First-principles data

RuCu9Al2 (space group P-3m1), at 2.5 GPa / GGA-PBEsol / electronic DOS in a window of about ±0.4 eV centered on the Fermi energy: 0.468 states/eV per atom
Mo4AlS8 (space group F-43m), -0.75% biaxial strain in the (001) plane / GGA-PBEsol (remark: doubtful: the average over energy may be far from the value at the Fermi level itself, and can even change the other way) / electronic DOS in a window of about ±0.4 eV centered on the Fermi energy: 0.368 states/eV per atom / spin polarization near the Fermi level: -9.13 %
Ba3ZrNb2O9 (space group P-3m1) / GGA-PBEsol / electronic DOS in a window of about ±0.4 eV centered on the Fermi energy: 0.224 states/eV per atom / Hill-averaged shear modulus GH: 93.62 GPa / Young's modulus E in the Hill approximation: 239.0 GPa / C11: 296.9 GPa / C12: 111.9 GPa / C13: 125.6 GPa
PdAu (space group Fd-3m) / GGA-PBEsol / electronic DOS in a window of about ±0.4 eV centered on the Fermi energy: 0.656 states/eV per atom / energy relative to the ordered R-3m structure: -1.459 meV/atom
FeNiSSe (space group Pmm2), +2% biaxial strain in the (001) plane / rev-vdW-DF2 / electronic DOS in a window of about ±0.4 eV centered on the Fermi energy: 0.736 states/eV per atom / maximum local spin moment: 2.040 Bohr magnetons / elastic strain energy: 4.456 meV/atom / average in-plane stress (σxx + σyy)/2 (tensile > 0): 2.120 GPa
daubréelite (FeCr2S4), at 2.5 GPa / GGA-PBE (remark: doubtful: the average over energy may be far from the value at the Fermi level itself, and can even change the other way) / electronic DOS in a window of about ±0.4 eV centered on the Fermi energy: 0.475 states/eV per atom / spin polarization near the Fermi level: 87.21 %
Ru2Ni5Ge2Si2 (space group P3m1) / LAK / electronic DOS in a window of about ±0.4 eV centered on the Fermi energy: 0.573 states/eV per atom
SnGeSi (space group Pmm2), +1.5% uniaxial strain along [001] / r²SCAN / electronic DOS in a window of about ±0.4 eV centered on the Fermi energy: 0.077 states/eV per atom / elastic strain energy: 1.513 meV/atom / uniaxial normal stress (compression negative): 1.280 GPa
ZrAlFe4 (space group Pmma), spins ferromagnetic / GGA-PBEsol / electronic DOS in a window of about ±0.4 eV centered on the Fermi energy: 0.868 states/eV per atom / spin polarization near the Fermi level: -4.16 % / maximum local spin moment: 1.735 Bohr magnetons
NbN (space group Fm-3m) / GGA-PBEsol / electronic DOS in a window of about ±0.4 eV centered on the Fermi energy: 0.453 states/eV per atom / Hill-averaged shear modulus GH: 142.8 GPa / Young's modulus E in the Hill approximation: 375.2 GPa / polycrystalline Poisson's ratio ν (Hill average): 0.314 / longitudinal sound velocity vl (polycrystalline): 7.887 km s⁻¹ / transverse sound velocity vt of the polycrystalline aggregate: 4.111 km s⁻¹ [experiment: shear modulus = 165 GPa (Voigt average of elastic constants measured by neutron scattering), Young's modulus = 360 GPa (cubic, 298 K), Poisson's ratio = 0.26 (sound velocity); NbN (hexagonal epsilon-NbN, P63/mmc): longitudinal speed of sound = 8.77 km/s (ceramic, 300 K, ultrasonic interferometry), transverse speed of sound = 4.91 km/s (ceramic, 300 K, ultrasonic interferometry)]
Ge5C7 (space group P3m1) / PW91 / electronic DOS in a window of about ±0.4 eV centered on the Fermi energy: 0.144 states/eV per atom
NiMn (space group P4/mmm) / GGA-PBEsol (remark: doubtful: the run may have ended in a false, metastable or unconverged electronic or spin state) / electronic DOS in a window of about ±0.4 eV centered on the Fermi energy: 0.963 states/eV per atom / maximum local spin moment: 2.629 Bohr magnetons
Nb2W2As3P5 (space group Cm), -1% uniaxial strain along [010] / GGA-PBEsol (remark: doubtful: the average over energy may be far from the value at the Fermi level itself, and can even change the other way) / electronic DOS in a window of about ±0.4 eV centered on the Fermi energy: 0.281 states/eV per atom
ZrCo6Ge6 (space group P6/mmm), -1.5% biaxial strain in the (0001) plane / LDA / electronic DOS in a window of about ±0.4 eV centered on the Fermi energy: 0.719 states/eV per atom / elastic strain energy: 7.075 meV/atom / average in-plane stress (σxx + σyy)/2 (tensile > 0): -6.203 GPa
BaSi6 (space group Cmcm) / GGA-PBE / electronic DOS in a window of about ±0.4 eV centered on the Fermi energy: 0.314 states/eV per atom
TaWMo2S8 (space group Imm2), +3.6% biaxial strain in the (010) plane, other dimensions held / PBE+D3(BJ) / electronic DOS in a window of about ±0.4 eV centered on the Fermi energy: 0.211 states/eV per atom / elastic strain energy: 37.67 meV/atom / average in-plane stress (σxx + σyy)/2 (tensile > 0): 8.827 GPa
Zr2Ti2Hf3Si5 (space group C2) / PW91 / electronic DOS in a window of about ±0.4 eV centered on the Fermi energy: 0.707 states/eV per atom
HfNb5CN5 (space group P3m1), at 8 GPa / GGA-PBE / electronic DOS in a window of about ±0.4 eV centered on the Fermi energy: 0.403 states/eV per atom
FeTaS4 (space group Cmmm), +1% biaxial strain in the (001) plane, other dimensions held / GGA-PBE / electronic DOS in a window of about ±0.4 eV centered on the Fermi energy: 0.639 states/eV per atom / maximum local spin moment: 1.481 Bohr magnetons / elastic strain energy: 1.868 meV/atom / average in-plane stress (σxx + σyy)/2 (tensile > 0): 1.638 GPa
NbSn3S8 (space group R-3m) / revPBE (remark: doubtful) / electronic DOS in a window of about ±0.4 eV centered on the Fermi energy: 0.301 states/eV per atom
Al8C3Si3 (space group Cm), +1% biaxial strain in the (001) plane / GGA-PBEsol / electronic DOS in a window of about ±0.4 eV centered on the Fermi energy: 0.209 states/eV per atom / elastic strain energy: 1.328 meV/atom / average in-plane stress (σxx + σyy)/2 (tensile > 0): 1.586 GPa
W5MoN6 (space group Pmm2), +2.25% shear strain between [010] and [001] / LAK / electronic DOS in a window of about ±0.4 eV centered on the Fermi energy: 0.442 states/eV per atom
Mo2Cr2CN3 (space group P3m1) / GGA-PBE / electronic DOS in a window of about ±0.4 eV centered on the Fermi energy: 0.518 states/eV per atom
Ti5NbC3N3 (space group P3m1), -3% uniaxial strain along [1-100] / GGA-PBEsol / electronic DOS in a window of about ±0.4 eV centered on the Fermi energy: 0.324 states/eV per atom